Calculated properties

DFT-r2SCAN predicts that Ca2LaPI4 (P3m1) has an atomic volume of 39 Å3/atom.
DFT-r2SCAN gives Li6Zn9N8 (Imm2, orthorhombic) an atomic volume of 10 Å3/atom.
the study of doping limits (r2SCAN+rVV10, against HSE06's band edges) gives InGaS2 (Cmc21, orthorhombic) an E_pin(p-type) − E_VBM of -0.03 eV, an n-type doping limit below the conduction band minimum of -0.19 eV and a larger of the doping-limit offsets EC − E_lim(n) and E_lim(p) − EV of -0.03 eV.
Experimentally, Ba3(AsO4)2 (R-3m) has a density of 5.612 g/cm³ (trigonal). DFT-HSE06 gives Ba3(AsO4)2 (R-3m) a computed lowest direct bandgap of 6.54 eV, a mass density of 5.55 g/cm3 and a ΔE vs. competing phases of -152 meV atom⁻¹.
r2SCAN+rVV10 gives CuAlI4 (I-4) a formation enthalpy of -0.6 eV atom⁻¹.
DFT-r2SCAN predicts that MnPd8Cu2 (C2/m) has a formation enthalpy of -0.2 eV atom⁻¹.
DFT-r2SCAN gives Ta7Nb2Au4C6 (P2/m, monoclinic) an atomic volume of 14 Å3/atom.
a hybrid's calculation of manganese's light (HSE06 ΔSCF on r2SCAN+U's structure, scaled to measurement) predicts that Na6Ag4Mg5Si5O20 (I-4, tetragonal) has a Mn²⁺ photoluminescence (PL) energy of 2.3 eV.
r2SCANh predicts that Mg24PN15 (C2, monoclinic) has a computed E_gap of 2.4 eV.
DFT-r2SCAN gives Hf2Ta6C7 (P4332) a magnetic moment per atom of 0.0 μB/atom.
r2SCAN+rVV10 gives K2BaHgTe2 (P-3m1, trigonal) a magnetic moment per atom of 0.0 μB/atom.
DFT-r2SCAN gives MgTi3CN3 (Pm-3m) a mass density of 4.78 g/cm3, a ΔE vs. competing phases of -9 meV atom⁻¹, an E_coh per atom of 6.26 eV atom⁻¹ and a density of states at the Fermi level of 0.15 per eV per atom.